1. AuCoInPd [Pmmm]: PET-OMat-S (machine-learned potential) bulk modulus B0 122 GPa
2. C9H6FNO3S [P-1]: HSE12s electron effective mass m* 3.20 m_0
3. Br4Cl2Cs2Rh [I4/mmm]: SevenNet-0 (machine-learned potential) G_VRH 2.68 GPa, VRH-averaged elastic modulus E 7.35 GPa, elastic stiffness constant C11 12.88 GPa, elastic stiffness constant C12 6.38 GPa, elastic stiffness constant C13 8.09 GPa, elastic stiffness constant C33 13.69 GPa
4. hafnium(IV) silicate [F-43m], +2.4% uniaxial strain along [110]: HSE06 calculated bandgap 6.24 eV; vs observed: unstrained HfSiO4 (amorphous): band gap 6.0 eV
5. As2Cu6La [P4/mmm]: revTPSS calculated bandgap 0.00 eV
6. AlB2-type chromium diboride, -1% biaxial strain in the (0001) plane: HSEsol (remark: doubtful) cell volume per atom 7.6 Å³ per atom; vs observed: unstrained CrB2 (P6/mmm): volume 7.82 Å³/atom (diffraction)
7. CaMn2P2 [I4/mmm], +1% biaxial strain in the (001) plane, other dimensions held: PBEsol average DOS within approximately ±0.2 eV of the Fermi level 0.745 states/eV per atom, spin polarisation near the Fermi level -40.06 %, maximum atom-resolved spin moment 0.999 μ_B, MCA energy (positive for easy-axis anisotropy) 0.041 meV/atom, MAE density (easy axis if positive) 0.446 MJ/m³, μ_orb of the most magnetic element 0.010 μ_B; vs observed: unstrained CaMn2P2 (P-3m1): ordered moment 4.2 μB (single crystal, for Mn, 6 K, single-crystal neutron diffraction)
8. CGe5Si10 [P3m1], -1% biaxial strain in the (0001) plane: HSE06 average DOS within approximately ±0.4 eV of the Fermi level 0.026 states/eV per atom
9. tantalum monophosphide [I41md], +2% uniaxial strain along [001], other dimensions held: PBEsol strain energy 5.589 meV/atom, tension-positive uniaxial stress 5.565 GPa
10. CdPb3S2Se2 [R-3m]: MACE-MPA-0 (machine-learned potential) cell volume per atom 26.8 Å³ per atom
11. Hg4Mg2SSe5 [P3m1]: r²SCAN-L cell volume per atom 28.3 Å³ per atom
12. AgMnNaTe2 [Cm], at 1.5 GPa: mBJ magnetic moment 0.00 Bohr magnetons per atom